First-principles data

Q: What does DFT-LDA give for InB2P3 (Fmm2, No. 42)?
A: The electronic DOS in a window of about ±0.2 eV centered on the Fermi energy is 0.079 states/eV per atom.

Q: What does DFT (PBE) give for alpha-NaS (P-62m, No. 189) (+2% biaxial strain in the (0001) plane, other dimensions held)?
A: The direction-averaged hole mass mh (harmonic mean) is 1.084 mₑ, the ΔE vs. the undeformed cell is 3.142 meV atom⁻¹ and the half-trace of the in-plane stress tensor (compression negative) is 1.296 GPa.

Task: estimate the PET-OMAD-S+D3(BJ) (machine-learned potential) result for Ga3As2Sb (I-4m2, No. 119).
Answer: bulk modulus B0 64 GPa

Task: estimate the r2SCAN+D3(BJ) result for SrCu2O3 (Cmmm, No. 65).
Answer: calculated Eg 0.0 eV

Task: estimate the DFT (PBE) result for YCuCoP2 (I-4m2, No. 119) (-1.5% uniaxial strain along [001]).
Answer: electronic DOS in a window of about ±0.2 eV centered on the Fermi energy 0.346 states/eV per atom, ΔE vs. the undeformed cell 1.593 meV atom⁻¹ and uniaxial stress σ (positive in tension) -2.332 GPa

Q: What does PET-OMat-S (machine-learned potential) give for L12 LaPd3 (Pm-3m)?
A: The ΔEf is -0.8 eV per atom.

Q: What does DFT (PBEsol) give for TiRh3Al6 (Amm2, No. 38) (at 5 GPa)?
A: The electronic DOS in a window of about ±0.2 eV centered on the Fermi energy is 0.566 states/eV per atom.

Task: estimate the PET-OMat-S (machine-learned potential) result for Pb3Sb (Pmmm, No. 47) (remark: doubtful: it relaxed to a cell whose proportions differ from the given one's by over 8%).
Answer: volume per atom 31 Å³/atom

Q: What does rev-vdW-DF2 give for SnPbSeTe (P4/mmm, No. 123) (+3% uniaxial strain along [001], other dimensions held)?
A: The ΔE vs. the undeformed cell is 8.959 meV atom⁻¹ and the uniaxial stress σ (positive in tension) is 2.785 GPa.

Task: estimate the GFN1-xTB (tight binding) result for SnSi3 (P-4m2) (on the lattice of GeSi3).
Answer: lowest optical-branch frequency at the BZ center (negative for an imaginary mode) 28.45 cm^-1

Q: What does PET-OMat-S+D3(BJ) (machine-learned potential) give for In3AlSb4 (Pm)?
A: The volume per atom is 33 Å³/atom.

Q: What does r2SCAN meta-GGA give for cubic Cs3AlF6 (+0.5% uniaxial strain along [110]) (remark: without LO-TO splitting)?
A: The maximum zone-center phonon frequency (no LO-TO splitting) is 566 cm^-1.

Q: What does r2SCAN meta-GGA give for TiTaNb2Ru4 (Amm2, No. 38) (at 6 GPa)?
A: The volume per atom is 15 Å³/atom.

Task: estimate the DFT (PBEsol) result for YGa2N3 (Immm, No. 71).
Answer: volume per atom 11 Å³/atom

Q: What does r2SCAN+D3(BJ) give for rutile SnO2 (P42/mnm, No. 136)?
A: The volume per atom is 12 Å³/atom.
Experimentally, it has a volume of 11.91 Å³/atom (diffraction).

Q: What does r2SCAN meta-GGA give for PbSb2O6 (R-3m) (at 4.5 GPa)?
A: The volume per atom is 13 Å³/atom.
Experiment gives PbSb2O6 (P-31m) at ambient pressure a volume of 14.49 Å³/atom (diffraction).